Experimentally, Be (P63/mmc) has a volume of 8.11 Å³/atom (diffraction). With revTPSS, we obtain for Be (P63/mmc) a volume of 7.9 Å³/atom.

Measurements on Mo1 O7 Se1 Zn2 (P21) find a volume of 13.87 Å³/atom (293 K, diffraction). With B3LYP, we obtain for Mo1 O7 Se1 Zn2 (P2_1, No. 4) (remark: it relaxed far from the starting structure) a volume of 16.5 Å³/atom.

Experiment gives Ba5Ta4O15 (P-3m1) a volume of 14.29 Å³/atom (298 K, diffraction). With optB86b-vdW, we obtain for Ba5Ta4O15 (P-3m1) a volume of 14.3 Å³/atom.

When MnAs (Pnma) is measured, the volume is 16.73 Å³/atom (diffraction). With HSE06+D3, we obtain for alpha-manganese monoarsenide (P6_3/mmc, No. 194) a volume of 17.8 Å³/atom.

As measured, MoSi2 (I4/mmm) has a volume of 13.42 Å³/atom (diffraction). Calculations on tetragonal moly disilicide with r²SCAN yield a volume of 13.4 Å³/atom.

When K2 Se6 Sn2 Zn1 (P4/ncc) is measured, the volume is 29.55 Å³/atom (293 K, diffraction). Calculations on K2 Se6 Sn2 Zn1 (P4/ncc, No. 130) with revPBE+D3 yield a volume of 28.7 Å³/atom.

Measurements on Ni3V2O8 (Cmce) find a volume of 10.70 Å³/atom (diffraction). Calculations on Ni3V2O8 (Cmce) with PBEsol, at 300 K with vibrations, on the crystal relaxed again in that yield a volume of 10.4 Å³/atom.

Experimentally, Ba3 Gd2 P4 S16 (Pbcn) has a volume of 24.87 Å³/atom (293 K, diffraction). With vdW-DF2, we obtain for Ba3 Gd2 P4 S16 (Pbcn, No. 60) a volume of 27.3 Å³/atom.